First-principles data

IrLi2O3 in C2/m
functional: DFT (PBE)
volume: 13.4 Å^3/atom

FePSe3 in R-3, ε_biax = -1.2% in the (0001) plane
functional: PBE+D3(BJ)
remark: doubtful
volume: 18.6 Å^3/atom
expt.: unstrained FePSe3 (R3): volume 22.43 Å³/atom (diffraction)

cuprite-type Ag2O, 2 GPa
functional: DFT (LDA)
volume: 16.4 Å^3/atom
expt.: Ag2O (Pn-3m) at ambient pressure: volume 17.50 Å³/atom (diffraction)

WReS4 in P-6m2
functional: rev-vdW-DF2
volume: 17.8 Å^3/atom

ordered In0.25Ga0.75Sb in P-43m, ε_biax = -0.75% in the (111) plane
functional: MACE-MPA-0 (machine-learned potential)
volume: 31.0 Å^3/atom

NiLuP in F-43m
functional: DFT (PBE)
volume: 16.9 Å^3/atom

ordered Sc0.875In0.125N in Cmmm
functional: PET-MAD-S 1.6 (machine-learned potential)
volume: 11.4 Å^3/atom

ZrHf2Se6 in P-3m1
functional: SevenNet-0+D3(BJ) (machine-learned potential)
volume: 24.2 Å^3/atom

SnGaMn6 in P-6m2
functional: MACE-MPA-0 (machine-learned potential)
volume: 13.3 Å^3/atom

NbTa4TiC6 in Cm, uniaxially strained by -4.5% along [010]
functional: PET-OMAD-S (machine-learned potential)
volume: 10.6 Å^3/atom

β-Mo2N, ε_biax = +1.2% in the (001) plane
functional: CHGNet 0.3.0 (machine-learned potential)
volume: 12.2 Å^3/atom
expt.: unstrained Mo2N (I41/amd): volume 11.76 Å³/atom (diffraction)

HgRu2Si in P4/mmm
functional: PET-MAD-S 1.6 (machine-learned potential)
volume: 14.6 Å^3/atom

Rb5AuSb2 in R-3m
functional: MACE-MPA-0 (machine-learned potential)
volume: 41.5 Å^3/atom

Au4N3Br2Cl in C2, uniaxially strained by +3% along [100]
functional: DFT (PBE)
volume: 21.0 Å^3/atom

rock-salt RbBr
functional: DFT (PBEsol)
volume: 40.1 Å^3/atom
expt.: volume 40.65 Å³/atom (diffraction)

Cu in Fm-3m, uniaxially strained by +0.8% along [111]
functional: CHGNet 0.3.0 (machine-learned potential)
volume: 11.9 Å^3/atom
expt.: unstrained Cu (Fm-3m): volume 11.50 Å³/atom (diffraction)

wurtzite AlAs in P63mc, uniaxially strained by +0.75% along [1-100]
functional: DFT (PBE)
volume: 23.7 Å^3/atom
expt.: unstrained AlAs (F-43m): volume 22.67 Å³/atom (diffraction)

zinc-blende InP, uniaxially strained by +0.8% along [001]
functional: GFN1-xTB (tight binding)
volume: 26.7 Å^3/atom
expt.: unstrained InP (F-43m): volume 25.27 Å³/atom (diffraction)

Mg5Hg2S6Te in R3m
functional: PET-OMat-S (machine-learned potential)
volume: 25.6 Å^3/atom

ordered PbS0.2Se0.8 in R3m
functional: SCAN
volume: 36.5 Å^3/atom

SrLi4Se2I2 in P4/mmm
functional: DFT (PBEsol)
volume: 27.5 Å^3/atom

RuCoNiSi6 in P3m1
functional: SevenNet-l3i5 (machine-learned potential)
volume: 13.6 Å^3/atom

ordered Ge0.75Sn0.25O2 in C2/m
functional: DFT (r2SCAN)
volume: 10.0 Å^3/atom

Pt2Co3Fe5 in P4/mmm
functional: DFT (PBEsol)
volume: 12.0 Å^3/atom

Al2GaP3 in Cmcm
functional: DFT (PBE)
volume: 20.2 Å^3/atom

AlMo2W in Ama2
functional: DFT (PBEsol)
volume: 15.0 Å^3/atom

Ga6NAs5 in P3m1
functional: GFN1-xTB (tight binding)
volume: 22.1 Å^3/atom

TiRuNi2Si8 in Cmmm
functional: PET-OMat-S (machine-learned potential)
volume: 14.5 Å^3/atom

Ti5CN4 in R-3m, ε_biax = -2% in the (11-20) plane
functional: DFT (PBEsol)
volume: 9.2 Å^3/atom

body-centered cubic Au
functional: MACE-MPA-0 (machine-learned potential)
volume: 18.2 Å^3/atom
expt.: Au (Fm-3m): volume 16.88 Å³/atom (293 K, diffraction)

wurtzite GaAs in P63mc, +3.6% uniaxial strain along [0001]
functional: Tersoff (force field)
volume: 23.0 Å^3/atom
expt.: unstrained GaAs (F-43m): volume 22.59 Å³/atom (diffraction)

HfTiZr2O8 in I-42m, +0.75% biaxial strain in the (110) plane
functional: PET-OMat-S (machine-learned potential)
volume: 11.3 Å^3/atom